Crystal & Space group & Case & Theory & Remark & Result & expt. \\
\hline
wurtzite InP & P63mc & (10-10) surface, 14.4 Å film & PBE+D3 & - & CBM depth below vacuum 4.29 eV & InP (F-43m): electron affinity 4.4 eV (300 K) \\
IrRu & R-3m, #166 & - & PET-OMat-S (machine-learned potential) & - & cell volume per atom 14.2 Å^3/atom & - \\
Bi4O4BrCl3 & I4mm, #107 & - & PBE+D3(BJ) & - & cell volume per atom 19.3 Å^3/atom & - \\
W3Mo2C2P3 & P3m1 & - & DFT-PBEsol & - & density of electronic states g(E) within roughly 0.4 eV on either side of the Fermi level 0.380 states/eV per atom & - \\
tolbachite (CuCl2) & C2/m, #12 & - & SevenNet-0+D3(BJ) (machine-learned potential) & - & cell volume per atom 21.5 Å^3/atom & volume 21.92 Å³/atom (diffraction) \\
MoP & P-6m2, #187 & (11-20) surface, slab thickness = 6.5 Å & DFT (LDA) & - & density of electronic states g(E) within roughly 0.2 eV on either side of the Fermi level 0.793 states/eV per atom & - \\
NbTa2Si6 & C222, #21 & (001) surface, slab thickness = 6.6 Å & DFT-r2SCAN & doubtful: it includes the strain energy of another functional's geometry & surface energy γ 2.51 J m-2 & - \\
ReMo3S8 & Pmm2, #25 & Cl_S defect (site 4 of 4), dopant: Cl, 12.5% & DFT (LDA) & doubtful: the average over energy may be far from the value at the Fermi level itself, and can even change the other way & density of electronic states g(E) within roughly 0.4 eV on either side of the Fermi level 0.437 states/eV per atom & - \\